DFT results

Compound  Space group  lab value  Theory  Remark  Result
hexagonal Bi<sub>5</sub>Ti<sub>3</sub>Cs  P6/mmm  -  rev-vdW-DF2  -  unit cell dimension a 5.789 Å; lattice constant c 9.424 Å
orthorhombic HgSO<sub>4</sub>  Pmn2<sub>1</sub>  a = 6.572, b = 4.778, c = 4.812 Å (diffraction, on the paper's own axes)  RPBE  it relaxed far from the starting structure  unit cell dimension a 6.416 Å; unit-cell edge length b 6.020 Å; lattice constant c 5.684 Å